Simulation summary

Within evGW0@r2SCAN, chalcopyrite zinc silicon diarsenide is found to have a computed direct gap Eg,dir of 1.762 eV. When it is measured, the smallest direct gap is 2.13 eV (300 K, A transition, electroreflectance). NaFeAlH₆ [P312] (+1.5% biaxial strain in the (0001) plane) was studied in GLLB-SC, where its effective mass of electrons equals 1.07 m₀. Within PET-OMat-S (machine-learned potential), Sc₂OsNi [P4/mmm] is found to have a bulk elastic modulus of 125 GPa. Within r2SCAN+D3(BJ), Mo₂WVSe₅Te₃ [Pm] (at 6 GPa) is found to have a maximum first-shell V–neighbour separation r_max of 2.633 angstrom and a change in cell volume of -9.942 %. TiMnAs [P-62m] (spins 120° order) was studied in LDA, where its volume per atom equals 13 Å^3/atom. Within HSE06, MgAg₂SiTeSe₃ [P1] is found to have a computed band gap of 2.1 eV. MnN₂Se₂ [P-3m1] (-3% biaxial strain in the (0001) plane) was studied in r2SCAN+rVV10, where its density of states N(E) averaged over approximately EF ± 0.2 eV equals 0.190 states/eV per atom, its spin polarisation near the Fermi level equals 72.89 %, its largest on-site spin moment equals 3.258 μB, its E(ε) − E(0) equals 9.610 meV/atom and its avg. in-plane stress (+ = tension) equals -2.312 GPa. FePd4Ni4 [I4/mmm] (+3% biaxial strain in the (110) plane, other dimensions held) was studied in BEEF-vdW, where its total magnetic moment per atom equals 0.8 Bohr magnetons per atom. Within MS2, Nb₄Au [Fmmm] is found to have a density of states N(E) averaged over approximately EF ± 0.2 eV of 0.889 states/eV per atom. Within PET-MAD-S 1.6 (machine-learned potential), Li₃BiTe₄ [I4/mmm] is found to have a ΔHf of -0.6 eV per atom. Within PBEsol, Ba₆Ni₅O₁₅ [R32] (+2% biaxial strain in the (10-10) plane, other dimensions held) is found to have a largest on-site spin moment of 1.484 μB, an E(ε) − E(0) of 8.014 meV/atom and an avg. in-plane stress (+ = tension) of 4.885 GPa. MoReSe₂Te₂ [P-6m2] was studied in rev-vdW-DF2, where its density of states N(E) averaged over approximately EF ± 0.2 eV equals 0.493 states/eV per atom. FeIrPt6 [I4/mmm] (+2% biaxial strain in the (001) plane) was studied in r²SCAN, where its total magnetic moment per atom equals 0.6 Bohr magnetons per atom. Within PBEsol, CaAu₅Si₂ [Immm] is found to have a density of states N(E) averaged over approximately EF ± 0.2 eV of 0.319 states/eV per atom. TlSbF6 [R-3m] (started as R-3m) was studied in HSE06+BSE, where its lowest direct exciton binding energy equals 2.789 eV, its spectral position of the lowest-energy bright exciton equals 4.045 eV and its n(589 nm) with excitonic effects equals 1.713. PbHgS₂ [P4/mmm] (on the lattice of PbCdS2) was studied in r2SCAN+SOC, where its density of states N(E) averaged over approximately EF ± 0.2 eV equals 0.212 states/eV per atom and its mean Fermi speed equals 7.169 10⁵ m/s. Within PBEsol, Ti₄Co₃IrSb₄ [P-43m] is found to have a volume per atom of 17 Å^3/atom. Within PBEsol, Ta₅Mn [Cmmm] (-1.5% biaxial strain in the (001) plane) is found to have a volume per atom of 16 Å^3/atom. Sc₃CoCu₂Al₃ [P-62m] was studied in AM05, where its ΔHf equals -0.5 eV per atom. Within vdW-DF-cx, Zr₂CrWTa₄C₈ [P-1] (+3% biaxial strain in the (001) plane) is found to have a density of states N(E) averaged over approximately EF ± 0.4 eV of 0.374 states/eV per atom, a spin polarisation near the Fermi level of 4.31 % and a largest on-site spin moment of 2.219 μB. C₁₀H₁₀Br₄ [P2₁/c] (at 4 GPa) was studied in r2SCAN+D3(BJ), where its lowest zone-center optical phonon frequency (negative if imaginary) equals 39.92 cm⁻¹. Within SevenNet-l3i5 (machine-learned potential), PbMn₂S₆ [P-31m] (remark: not the ground state; doubtful: it relaxed to a cell whose proportions differ from the given one's by over 8%) is found to have a bulk elastic modulus of 47 GPa. Within r2SCAN+D3(BJ), WCl6 [R-3] (+4.5% shear strain between [1-100] and [11-20]) (remark: doubtful) is found to have an effective mass of electrons of 1.13 m₀. Within HSE06, wurtzstannite Cu₂HgGeS₄ is found to have a volume per atom of 20 Å^3/atom. As measured, Cu2HgGeS4 (I-42m) has a volume of 19.84 Å³/atom (diffraction). FeSnPb [Ima2] (spins alternating (100) planes) was studied in PBEsol, where its density of states N(E) averaged over approximately EF ± 0.4 eV equals 1.122 states/eV per atom, its largest on-site spin moment equals 1.489 μB and its energy relative to the ferromagnetically initialized state equals 225.0 meV per Fe atom. Ca₂HfSe₄ [P2₁/m] was studied in HSE06, where its average first-shell bond length around the Ca site equals 3.171 angstrom. BaAl₂V₂O₈ [P-3] was studied in r²SCAN, where its volume per atom equals 16 Å^3/atom. In₂BiTe [R-3m] was studied in PBEsol (remark: without LO-TO splitting), where its highest optical phonon frequency at Γ equals 112 cm⁻¹. TiV₂CrC₄ [R3m] (+1.5% biaxial strain in the (0001) plane, other dimensions held) was studied in PBEsol, where its density of states N(E) averaged over approximately EF ± 0.2 eV equals 0.551 states/eV per atom, its E(ε) − E(0) equals 9.135 meV/atom and its avg. in-plane stress (+ = tension) equals 10.63 GPa. Pt₃RuNi₄ [Pmm2] was studied in MACE-MPA-0 (machine-learned potential), where its G_VRH equals 84.45 GPa, its Young's modulus (Voigt–Reuss–Hill average) equals 225.8 GPa, its ν (Hill average) equals 0.337, its polycrystalline longitudinal sound velocity equals 4.879 km/s, its speed of sound (shear waves, polycrystal) equals 2.420 km/s and its Debye temperature ΘD from the average sound velocity equals 341.6 K. Within HSE06, Ba₇Al₃O₂ [Cmmm] is found to have a density of states N(E) averaged over approximately EF ± 0.4 eV of 0.518 states/eV per atom. WPt₂Co [Cmcm] (at 6 GPa) was studied in LDA, where its volume per atom equals 13 Å^3/atom.